Simulation summary

crystal, space group, system, method, remark, result, lab value
Cs2PbClBr5, I4mm, -, DFT (r2SCAN), -, volume 36.9 Å3/atom, -
ordered Cs0.75K0.25H, Pm-3m, -, r2SCAN+D3(BJ), -, ΔH_f -0.27 eV atom⁻¹, -
Ba2Cu2STeSe, Cm, -, MS2, doubtful: it includes the strain energy of another functional's geometry, ΔH_f -1.19 eV atom⁻¹, -
TiGeSi2O8, Immm, -, r2SCAN+D3(BJ), -, conduction-band effective mass 1.19 m_0, -
Y2CuIn, P4/mmm, -, DFT (PBEsol), -, elastic modulus C33 102.6 GPa; elastic modulus C44 43.51 GPa; ħω_p (directional average) 3.616 eV; Drude ħω_p (ab-plane component) 3.576 eV; Drude plasma energy ħω_p along the c axis 3.695 eV; ρ × λ (directional average) 15.35 10⁻¹⁶ Ω m², -
CsC2O2, C2/m, -, AM05, doubtful: it includes the strain energy of another functional's geometry, ΔH_f -1.06 eV atom⁻¹, -
ordered CuIn0.5Ga0.5S2, I-4, +1.5% uniaxial strain along [110], hybrid DFT (HSE06), -, theoretical smallest direct gap 1.683 eV; energy relative to the unstrained structure 1.186 meV/atom; uniaxial stress (tension positive) 1.242 GPa, -
ZrHfRu, I4mm, -, HSE12s, -, electronic density of states near the Fermi level (within about 0.2 eV) 0.764 states/eV per atom; Fermi velocity averaged over the Fermi surface 4.115 10⁵ m/s, -
VZrCN, R3m, -, hybrid DFT (HSE06), -, volume 10.4 Å3/atom, -
CaZnSi2N4, I-4, -, vdW-DF, -, conduction-band effective mass 0.36 m_0, -
MnAu2, I4/mmm, -, DFT (PBEsol), doubtful: it relaxed to a cell whose proportions differ from the given one's by over 8%, electronic density of states near the Fermi level (within about 0.4 eV) 0.332 states/eV per atom; spin polarisation near the Fermi level -5.31 %; maximum spin magnetic moment on a single atom 3.860 μ_B, ordered moment = 3.5 μB (for Mn)
KSrI3, Cmcm, at 4 GPa, DFT (r2SCAN), without LO-TO splitting, highest Γ-point phonon frequency 173 cm⁻¹, -